Sr3PbSe4 (P4/mmm), +1% biaxial strain in the (001) plane by DFT (r2SCAN) → energy relative to the unstrained cell 2.204 meV/atom, mean in-plane stress, positive in tension 1.123 GPa
GeTi₂ (I4/mcm, tetragonal) by HSE12s → volume 15.9 Å³ per atom
Zn6S2Te3Se (Cm) by PET-MAD-S 1.6 (machine-learned potential) → shear modulus (Hill average) 27.70 GPa, Young's modulus (Hill average) 71.36 GPa, Poisson's ratio (Hill average) 0.288, longitudinal speed of sound in a polycrystal 4.235 km/s, transverse speed of sound in a polycrystal 2.310 km/s, elastic Debye temperature 264.2 K
Bi₄S₃ (R-3m, rhombohedral) by r2SCAN+D3(BJ) → lowest optical phonon at the zone centre (negative if imaginary) 14.04 cm⁻¹
AlCu₂SiZn₄ (P-6m2, hexagonal) by r2SCAN+SOC → volume 14.3 Å³ per atom
ordered In₀.₄Ga₀.₂Al₀.₄N (I-4m2, tetragonal) by DFT (PBEsol) (remark: doubtful) → mean electronic relative permittivity 6.469, mean lattice thermal conductivity at 300 K 69.84 W/(m K), lattice thermal conductivity across the c axis at 300 K 86.68 W/(m K), mean lattice thermal conductivity at 300 K with a single isotope of each element 72.01 W/(m K), long-wavelength refractive index (mean over directions) 2.543
AgLiO₄Sr₂ (P4/mmm, tetragonal), +3% axial strain along [001] at fixed cross-section by hybrid DFT (HSE06) → lowest optical phonon at the zone centre (negative if imaginary) 79.84 cm⁻¹
LiPtScSn (F-43m, cubic), +3% biaxial strain parallel to (001), zero out-of-plane strain by TPSS → calculated smallest direct gap 1.228 eV
ordered GaP₀.₂As₀.₆Sb₀.₂ (R3m, rhombohedral) by hybrid DFT (HSE06) → calculated smallest direct gap 0.505 eV
Al₂Au₂CuTi₂Zn (P-4m2, tetragonal) by PET-MAD-S 1.6 (machine-learned potential) (remark: without LO-TO splitting) → top optical phonon 295 cm⁻¹
AcCuTeO6 (P312), +1.2% shear strain between [11-20] and [0001] by PBEsol0 → largest spin moment on one atom 1.020 μB
α-Pt₂Si, +2.4% biaxial strain parallel to (100), zero out-of-plane strain by HSE12 → calculated band gap 0.00 eV
GaNbO₆Sr₂ (Fm-3m, cubic) by MACE-MPA-0+D3(BJ) (machine-learned potential) → volume 12.5 Å³ per atom
Rb4BeAs2 (R-3m) by DFT (PBEsol) → energy of formation -0.37 eV per atom
zinc-blende HgSe (F-43m), -1.5% uniaxial strain along [111] by MACE-MPA-0 (machine-learned potential) → volume 30.9 Å³ per atom [measured: unstrained HgSe (F-43m): volume = 28.15 Å³/atom (diffraction)]
Se₂TlY (P6₃/mmc, hexagonal) by DFT (PBEsol) → hole mass (harmonic mean over directions) 0.248 m_e, shear modulus (Hill average) 24.23 GPa, Young's modulus (Hill average) 61.55 GPa, elastic constant C11 73.13 GPa, elastic constant C12 27.18 GPa
Al₃P₂Sb (Imm2, orthorhombic) by PET-OMat-S (machine-learned potential) → volume 23.6 Å³ per atom
AsRuSe (P2₁/c, monoclinic) by DFT (r2SCAN) → energy of formation -0.49 eV per atom
Ca₂O₃V (Immm, orthorhombic), uniaxial strain ∥ [010]: -1.6% by DFT (PBEsol) → highest zone-centre vibration of the computed cell 509.9 cm⁻¹, largest spin moment on one atom 2.094 μB, energy relative to the unstrained cell 2.807 meV/atom, uniaxial stress, positive in tension -4.891 GPa
AlLiSe₂ (P-3m1, trigonal) by DFT (r2SCAN) → calculated band gap 2.33 eV [measured: AlLiSe2 (Pna21): band gap = 3.6 eV (powder, optical band gap)]
Mg₆NiPd₄Pt (I4/mmm, tetragonal) by DFT (PBEsol) (remark: without LO-TO splitting) → top optical phonon 329 cm⁻¹
Y4Ti4Ga3Ge (I4mm) by hybrid DFT (HSE06) (remark: doubtful) → net moment 0.32 μB per atom
ordered In₀.₇₅Ga₀.₂₅Se₀.₅S₀.₅ (R3m, rhombohedral) by HSE06+D3(BJ) → lowest optical phonon at the zone centre (negative if imaginary) 23.58 cm⁻¹
Ca2TaNO3 (Cmcm), on the lattice of Sr2TaNO3 by hybrid DFT (HSE06) → calculated smallest direct gap 1.931 eV
ordered InP₀.₅As₀.₂₅Sb₀.₂₅ (P3m1, trigonal), (0001) biaxial strain, ε = -1% by r2SCANh+SOC → volume 28.0 Å³ per atom
Ag₂BaGe₃ (P6/mmm, hexagonal) by DFT-LDA → energy of formation -0.24 eV per atom
BaS₃ (Cmcm, orthorhombic) by DFT (PBEsol) → energy of formation -1.11 eV per atom
defect chalcopyrite CoGa₂S₄ by hybrid DFT (HSE06) → energy of formation -0.86 eV per atom
GePdSiTa (Pmn2₁, orthorhombic) by DFT (r2SCAN) → lowest optical phonon at the zone centre (negative if imaginary) 69.87 cm⁻¹
Rh10SnPb (C2/m), +2% uniaxial strain along [100], other dimensions held by PET-OMat-S (machine-learned potential) (remark: without LO-TO splitting) → top optical phonon 203 cm⁻¹
AlCa₂Tl₃ (Cm, monoclinic) by BEEF-vdW → energy of formation -0.17 eV per atom
La₂RhTe (R-3m, rhombohedral) by DFT (PBEsol) (remark: without LO-TO splitting) → top optical phonon 144 cm⁻¹